Simulation summary

compound & symmetry & case & theory & remark & volume per atom [Å^3/atom] & measured \\
\hline
Ge3PdSr & #42 & - & PBEsol & - & 20.2 & - \\
LaFeF6 & Fm-3m & -1.6% biaxial strain in the (110) plane & CAM-B3LYP & - & 19.1 & - \\
SiSn9 & #160 & - & r2SCAN & - & 33.7 & - \\
BiCu2LaO2Se2 & #99 & (100) biaxial strain, ε = +1.5% & MACE-MPA-0 (machine-learned potential) & - & 18.5 & - \\
HfTiSi2 & Amm2 & - & rev-vdW-DF2 & - & 16.0 & - \\
AlB4N5 & #119 & under uniaxial strain of +2% in the [110] direction & GFN1-xTB (tight binding) & - & 7.0 & - \\
GeS2 & #122 & (110) biaxial strain, ε = +1.2% & HSE06 & - & 25.0 & unstrained GeS2 (I-42d): volume = 22.88 Å³/atom (diffraction) \\
La3CoSn & Pm-3m & +1.6% biaxial strain in the (111) plane & HISS+SOC & - & 30.1 & - \\
AsBrCd2 & #122 & - & HISS & - & 31.1 & - \\
P3Sc6Se2Te & #12 & - & HSE06 & - & 20.2 & - \\
Hf3InN & Pmmm & - & r2SCAN & - & 18.0 & - \\
LiScAuTl & F-43m & - & LDA & - & 17.4 & - \\
AgCuSn & #187 & - & r2SCAN & - & 18.3 & - \\
FLiO3Te & #12 & - & r2SCAN+D4 & - & 14.2 & - \\
MoRuSi & #107 & - & AM05 & - & 13.3 & - \\
KP2Rh2 & #139 & - & PET-MAD-S 1.6 (machine-learned potential) & - & 20.1 & volume = 19.59 Å³/atom (diffraction) \\
BiF6Ga & #148 & - & optB88-vdW & - & 14.4 & - \\
C4Ti4V & #87 & - & PET-OMat-S (machine-learned potential) & - & 11.0 & - \\
AgBaGa3 & #107 & (001) biaxial strain, ε = +1.6% & MACE-MPA-0 (machine-learned potential) & - & 24.0 & - \\
Cd3Ga3S2Sb3Se & #8 & - & r2SCAN+rVV10+SOC & - & 27.3 & - \\
CdGeO4Pb & #26 & - & HSEsol+SOC & - & 13.5 & - \\
CuScSi & #194 & - & HSE06 & - & 16.0 & - \\
NbP2Ta & #25 & (010) biaxial strain, ε = +0.75% & r2SCAN+rVV10+SOC & - & 15.9 & - \\
BIn3N4 & #215 & - & r2SCAN & - & 12.5 & - \\
BiGaO2S & #99 & - & rVV10 & - & 16.9 & - \\
As2GeSnTe4Ti4 & #121 & - & r2SCAN+D3(BJ) & - & 20.1 & - \\
Cd4HgSeTe4 & #82 & - & Stillinger-Weber (force field) & - & 32.6 & - \\
MnRh4 & I4/m & - & r2SCAN & not the ground state & 13.8 & - \\
rock-salt InSe & #225 & (001) biaxial strain, ε = +0.75% & r2SCAN & doubtful: the k-mesh, or the interpolation on it, may be too coarse & 25.4 & - \\
LuMoN3 & #40 & - & r2SCAN+rVV10 & - & 13.9 & - \\
V & #70 & - & r2SCAN & - & 13.5 & V (Im-3m): volume = 13.85 Å³/atom (diffraction) \\
Sn2TaV & #107 & under 2 GPa & PET-OMAD-S (machine-learned potential) & - & 20.1 & - \\